In the lab, unstrained TiO2 (anatase, I41/amd) shows a band gap of 3.2 eV. HSE06 hybrid DFT predicts that anatase (titanium dioxide) (sheared by +2.25% between the [001] and [110] axes) has a theoretical band gap of 3.70 eV. HSE06 hybrid DFT gives Hg3Zn5S6Se2 [P3m1] (+0.8% biaxial strain in the (0001) plane) a theoretical band gap of 0.78 eV. DFT (PBEsol) gives KVO2 [C2/m] a theoretical band gap of 0.00 eV. SG4 gives Rb₂CaSn₂Se₄ [C2/m] a theoretical band gap of 0.68 eV. rev-vdW-DF2 predicts that CaIr2Pb7 [I4/mmm] (on the lattice of CaIr2In7) has a theoretical band gap of 0.00 eV. HSE06 hybrid DFT predicts that Ba3AsClBr2 [P4/mmm] (on the lattice of Sr3AsClBr2) has a theoretical band gap of 1.06 eV. HSE06 hybrid DFT predicts that MgHg₂ZnTe₄ [R3m] has a theoretical band gap of 0.98 eV. M08-SO gives Ba₂Ag₂S₂Se [C2/m] a theoretical band gap of 3.65 eV. HSE06 hybrid DFT predicts that CaBiSe₂Br [C2/m] (same cell size and shape as CaBiS₂Br) has a theoretical band gap of 2.46 eV. HSE06 hybrid DFT gives LiNaBi₂Se₄ [P2/m] a theoretical band gap of 1.68 eV. PBEsol+SOC predicts that BaVO₂H [P4/mmm] has a theoretical band gap of 0.00 eV. mTASK gives tetrabasic lead sulfate (Pb₅SO₈) (ε_biax = -1% in the (001) plane) a theoretical band gap of 3.87 eV. PBEsol+DMFT gives MnFe₅ [Amm2] a theoretical band gap of 0.00 eV. r²SCAN+D3(BJ) predicts that Hf₂ZrSnS₈ [P1] has a theoretical band gap of 0.98 eV. ωB97X gives CdZrSi₂O₇ [C2] (-4.5% strain applied along the [100] axis) a theoretical band gap of 10.63 eV. GW (G₀W₀@r²SCAN) predicts that MgBe₄SSe₄ [R3m] (ε_biax = +2% in the (10-10) plane) has a theoretical band gap of 3.28 eV. BEEF-vdW predicts that Cr₂Ni₂AgAu₃ [Fmmm] has a theoretical band gap of 0.00 eV. N12 gives CsLi₃Ta₄Se₁₂ [Im-3] a theoretical band gap of 0.00 eV. rSCAN gives Nb₂Co [P-3m1] a theoretical band gap of 0.00 eV. HSE06 hybrid DFT gives Rb8AgAuBr6 [Immm] (on the lattice of Cs8AgAuBr6) a theoretical band gap of 2.61 eV. HSE06 hybrid DFT predicts that MnBO₃ [R-3c] (same cell size and shape as YbBO₃) has a theoretical band gap of 0.00 eV. HSE06 hybrid DFT gives Cu₂HgSiSeTe₃ [Cm] (ε_biax = +2% in the (100) plane) a theoretical band gap of 0.62 eV. HSE06 hybrid DFT predicts that a nanosheet of Ge₂Bi₂Se₅ (biaxial in-plane strain ε = +0.5%) has a theoretical band gap of 1.03 eV. HSE06 hybrid DFT gives La₃Cu₃Bi₄ [I-43d] (+2% strain applied along the [110] axis) a theoretical band gap of 0.51 eV.